Computed values

When Te3Cl2 [P2_1/c] is calculated with PBE+D3(BJ), the calculated band gap is 1.23 eV. Measurements on Te3Cl2 (P21/c) find a band gap of 1.35 eV (single crystal, electrical conductivity vs temperature).
When CuAu-ordered Ga2PAs [P-4m2] (+1.6% biaxial strain parallel to (001), zero out-of-plane strain) is calculated with PBE, the calculated band gap is 0.55 eV. When unstrained Ga2PAs (alloy, F-43m) is measured, the band gap is 2.0 eV (300 K).
When Ga2Sc2SbN5 [I-4m2] is calculated with HSEsol, the calculated band gap is 0.68 eV.
We ran HSE06@PBE on Hf2SrBaO6 [Fm-3m] and found that its calculated band gap is 5.38 eV.
We ran HSE06@PBE on WMoO6 [P4mm] (under uniaxial strain of -3.6% in the [110] direction) (remark: doubtful: the cells may differ in a second way, such as a distortion that only some of them made, so their differences needn't come from the stated change) and found that its calculated band gap is 1.21 eV.
When B2 NiAl [Pm-3m] (-1.6% uniaxial strain along [001]) is calculated with WC, the calculated band gap is 0.00 eV. In the lab, unstrained NiAl (CsCl structure, Pm-3m) shows a band gap of 0 eV (metallic, no gap).
We ran PBE0 on HgZnO2 [P3m1] and found that its calculated band gap is 0.64 eV.
When wurtzite AlN (under uniaxial strain of +3.6% in the [11-20] direction) is calculated with GW (G₀W₀@PBE), the calculated band gap is 5.19 eV. In the lab, unstrained AlN (wurtzite, P63mc) shows a band gap of 6.2 eV (300 K, direct).
We ran HSE06@PBE on SrCaMoWO8 [I-4] (+2% biaxial strain in the (001) plane) and found that its calculated band gap is 5.54 eV.
We ran r2SCAN on PbCdLi2 [Fm-3m] (fixed Li2CdSb cell) and found that its calculated band gap is 0.00 eV.
We ran HSE06@PBE on Ta2LiRbO6 [R32] and found that its calculated band gap is 4.15 eV.
When WReS4 [P-6m2] (at 3 GPa) is calculated with r2SCAN+rVV10, the calculated band gap is 0.00 eV.
When AlInN2 [P3m1] is calculated with GW (G₀W₀@PBE), the calculated band gap is 1.74 eV. In experiments on Al0.5In0.5N (alloy, wurtzite, P63mc), the optical gap is 2.56 eV (film, sputtered on sapphire, degenerate n-type 10^20-10^21 cm-3, Burstein-Moss shifted).
We ran PBE0@PBE on BiSbSeTe2 [R3m] (+1.2% biaxial strain in the (0001) plane) (remark: doubtful: the step to a band edge, which was taken from another method's bands, may not hold here) and found that its calculated band gap is 0.31 eV.
When PbSi5C6 [P31m] is calculated with WC, the calculated band gap is 2.07 eV.
When HfSi3O8 [C2/m] is calculated with HSE06@PBE, the calculated band gap is 5.43 eV.
We ran GW (G₀W₀@PBE) on SrTiO3 [Amm2] (on the lattice of BaTiO3) and found that its calculated band gap is 3.91 eV. Measurements on unstrained SrTiO3 (perovskite, Pm-3m) find a band gap of 3.27 eV.
We ran LDA on Pt2MoSi3 [Pmc2_1] and found that its calculated band gap is 0.00 eV.
When cubic perovskite MgCsF3 is calculated with GW (G₀W₀@PBE), the calculated band gap is 10.54 eV.
We ran rSCAN on rock-salt LiCl [Fm-3m] (+1.6% uniaxial strain along [001]) and found that its calculated band gap is 7.23 eV. Measurements on unstrained LiCl (rock salt, Fm-3m) find a band gap of 9.4 eV (mostly low-temperature values).
We ran rev-vdW-DF2 on pyrochroite H2MnO2 [P-3m1] (remark: not the ground state) and found that its calculated band gap is 0.53 eV.
When CuRb2Cl4 [Cmce] (+2% biaxial strain parallel to (001), zero out-of-plane strain) is calculated with vdW-DF-cx, the calculated band gap is 0.00 eV.
We ran rSCAN on Cu2Cd3MgO6 [P3m1] (under biaxial strain of +0.8% in the (0001) plane) and found that its calculated band gap is 0.00 eV.
When SbSeS [C2/m] is calculated with PBE+D3(BJ), the calculated band gap is 0.61 eV.
We ran GW (G₀W₀@PBE) on ZrHfSe4 [P2_1/m] (under uniaxial strain of -3% in the [100] direction) and found that its calculated band gap is 1.36 eV.
When Al6MoNb [P-6m2] is calculated with PBEsol, the calculated band gap is 0.00 eV.
When NiLi2H4 [I4/mmm] is calculated with PBE, the calculated band gap is 0.31 eV.
When zinc-blende ZnS [F-43m] (+3% biaxial strain in the (001) plane) is calculated with HSE06@PBE, the calculated band gap is 3.13 eV. Experimentally, unstrained ZnS (β, zincblende, F-43m) has a band gap of 3.84 eV.
We ran PBE+U on Sr2Mn2O5 [Pbam] (+1.5% biaxial strain in the (010) plane, other dimensions held) (remark: not the ground state; doubtful: the gap is so narrow that the bands may be crossed or inverted) and found that its calculated band gap is 0.09 eV.
When bcc Ni (at 2.5 GPa) is calculated with PBEsol, the calculated band gap is 0.00 eV. In the lab, Ni (Fm-3m) at ambient pressure shows a band gap of 0 eV (a metal, no gap).
We ran PBE0 on VAlO4 [I-4m2] (under biaxial strain of +0.5% in the (100) plane) and found that its calculated band gap is 2.36 eV.
When NiSi [Pmmn] (under biaxial strain of +1.2% in the (010) plane) is calculated with SCAN, the calculated band gap is 0.00 eV. Measurements on unstrained NiSi (Pnma) find a band gap of 0 eV (a metal, no gap).